DFT results

Ni3Al (Fm-3m) was studied in r2SCAN+rVV10, where its density of states within about 0.2 eV of the Fermi level equals 0.691 states/eV per atom and its mean Fermi velocity equals 3.085 10⁵ m/s.
Within DFT-r2SCAN, Pb5SrTe6 (C2/m) (at a pressure of 4.5 GPa) is found to have a volume of 32 Å³ per atom.
Hf3GeO8 (I-42m) was studied in DFT-r2SCAN, where its density equals 9.425 g/cm³, its mean distance to the nearest neighbour equals 1.937 Å, its lattice constant a equals 4.984 Å, its lattice constant c equals 10.44 Å and its mean distance from Hf to its 4 nearest neighbours equals 2.078 Å.
8H-silicon carbide (+1% (0001) biaxial strain) was studied in DFT-r2SCAN, where its energy relative to the unstrained cell equals 3.859 meV/atom and its mean in-plane stress, positive in tension equals 5.976 GPa.
bismuth antimonate (I4_1/a) (in the unit cell of BiVO4) was studied in PET-MAD-S 1.6 (machine-learned potential) (remark: without LO-TO splitting), where its highest zone-center phonon equals 765 cm⁻¹. Experimentally, unstrained BiSbO4 (C2/c) has a highest zone-centre phonon of 783 cm⁻¹ (powder, Raman).
Within HISS, Ir2SrAs2 (I4/mmm) is found to have a calculated band gap of 0.0 eV.
Within DFT-PBEsol, BaInSb (Cmc21) is found to have a calculated band gap of 0.2 eV.
Within DFT-r2SCAN, Zn3MoO6 (R3) (+1% biaxial strain in the (0001) plane) is found to have a volume of 11 Å³ per atom.
Au2LaSi2 (I4/mmm) was studied in HISS+SOC, where its calculated band gap equals 0.0 eV.
AuMo2C (P6_3/mmc) was studied in DFT-HSE06, where its density of states within about 0.2 eV of the Fermi level equals 0.451 states/eV per atom.
InAuZr (P6_3/mmc) was studied in PET-OMAD-S (machine-learned potential), where its lowest optical phonon at the zone centre (negative if imaginary) equals 47.64 cm⁻¹.
Within DD-RSH-CAM+SOC, LaCuOS (P4/nmm) is found to have a calculated smallest direct gap of 3.694 eV. When it is measured, the band gap is 3.1 eV (ZrCuSiAs type, direct).
Sb2S2Te (R-3m) (-1.5% biaxial strain in the (0001) plane) was studied in optB86b-vdW, where its volume equals 27 Å³ per atom.
AlPd2Sr (P6_3/mmc) was studied in DFT-r2SCAN, where its resistivity from phonons at 300 K (in the basal plane) equals 8.095 μΩ cm, its resistivity from phonons at 300 K (along c) equals 30.29 μΩ cm, its electron-phonon coupling constant λ equals 0.298 and its electrons' mean free path at 300 K equals 11.97 nm.
ZnCaGeH (P4/nmm) was studied in rev-vdW-DF2 (remark: doubtful: it includes the strain energy of another functional's geometry), where its formation energy equals -0.4 eV per atom.
Within TM, Pb2Li2Se3 (C2/m) (remark: doubtful: the cell isn't fully relaxed) is found to have a formation energy of -0.8 eV per atom.
Ni5Ta (Cmmm) was studied in DFT-HSE06, where its volume equals 11 Å³ per atom.
ZrPt4S5Se5 (P3m1) was studied in rVV10, where its volume equals 21 Å³ per atom.
Within DFT-HSE06, Al2CuPt3 (P4/mmm) (remark: without LO-TO splitting) is found to have a highest zone-center phonon of 320 cm⁻¹.
Within DFT-r2SCAN, Sc2Al3AgSe8 (Imm2) is found to have a formation energy of -1.2 eV per atom.
Zr3As (Pm-3n) was studied in DFT-r2SCAN (remark: doubtful), where its phonon-limited resistivity at 300 K equals 113 μΩ cm.
Within DFT-HSE06, IrTi (Cmmm) (+0.75% (001) biaxial strain) is found to have a density of states within about 0.2 eV of the Fermi level of 0.309 states/eV per atom, a mean Fermi velocity of 4.014 10⁵ m/s, an energy relative to the unstrained cell of 2.826 meV/atom and a mean in-plane stress, positive in tension of 4.077 GPa.
Within DFT-PBEsol, W3Hf2CN4 (P3m1) (remark: without LO-TO splitting) is found to have a highest zone-center phonon of 696 cm⁻¹.
Mn2SrP2 (P-3m1) (in the unit cell of CaMn2P2) was studied in DFT-PBEsol, where its lowest optical phonon at the zone centre (negative if imaginary) equals 163.1 cm⁻¹.